Simulation summary

| Compound | Symmetry | System | Method | Remark | Ionization energy [eV] | measured |
|---|---|---|---|---|---|---|
| Cd2PCl | - | film with its surfaces parallel to the (11-20) planes, thickness: approx. 9 Å, indexing: ordered cell | PBE | - | 5.31 | - |
| HfTiO4 (hafnium titanate) | P21212 | (010) surface, film thickness 5.1 Å | PBEsol | - | 6.75 | - |
| SnSiO4 | Cmmm | (010) surface, film thickness 9.8 Å | RPBE | - | 6.84 | - |
| InGaSe2 | P3m1 | sheet, 3 layers | LDA+SOC | doubtful | 5.50 | - |
| CaLiP | P-62m | (10-10) surface, film thickness 6.0 Å | r2SCAN | - | 3.12 | - |
| cubic zirconium oxide sulfide | - | (001) surface, film thickness 11.4 Å | HSE06 | - | 5.34 | - |
| Ta2AgLiTe6 | C2/m | (010) surface, film thickness 3.7 Å | PBEsol | - | 5.35 | - |
| 3R-moly disulfide | R3m | nanosheet, number of layers: 3 | PBE+D3(BJ) | doubtful | 5.17 | MoS2 (2H monolayer, P63/mmc): ionisation energy 6.02 eV (monolayer, UPS) |
| ZnSnN2 (zinc tin nitride) | P3m1 | (11-20) surface, film thickness 5.1 Å | PBEsol | - | 5.42 | - |
| rocksalt magnesium selenide | - | (001) surface, film thickness 13.6 Å | PBE | - | 5.28 | - |
| ZrSSe | P3m1 | sheet, 5 layers | HSE06@PBE | doubtful | 6.23 | - |
| SnSi5 | Imm2 | (010) surface, 17.8 Å film, hydrogen-capped | HSE06 | - | 4.60 | - |
| CaCl2 (calcium dichloride) | Fm-3m | (111) surface, film thickness 15.3 Å | SCAN | - | 7.69 | - |
| GaInN2 | P3m1 | (11-20) surface, film thickness 5.0 Å | PBEsol | - | 5.34 | - |
| stishovite (silicon(IV) oxide) | - | (100) surface, film thickness 10.5 Å | HSE06@PBE | - | 9.96 | SiO2 (amorphous): ionisation energy 9.4 eV |
| PtP2SnSe6 | C2 | sheet, 2 layers | HSE06@PBE | - | 5.78 | - |
| MoWTe4 | Cm | nanosheet, number of layers: 4 | r2SCAN+rVV10 | doubtful | 4.98 | - |
| NbVO5 | Cm | (010) surface, 9.3 Å film | PBE | - | 6.77 | - |
| Li2NaRbO2 | Pmn21 | (100) surface, film thickness 3.4 Å | HSE06@PBE | - | 4.07 | - |
| rutile germanium(IV) oxide | - | (100) surface, film thickness 11.1 Å | r2SCAN | - | 8.83 | - |
| Al2Ga3As5 | R3m | (11-20) surface, film thickness 6.1 Å | PBE | - | 5.16 | - |
| NaCuO2 (sodium cuprate(III)) | C2/m | (010) surface, film thickness 5.5 Å | r2SCAN | - | 5.45 | - |
| zincblende aluminum monophosphide | F-43m | (110) surface, film thickness 9.7 Å | PBE | - | 5.72 | - |
| Ga2AsCl | Pmn21 | (100) surface, 7.9 Å film | PBEsol | - | 5.30 | - |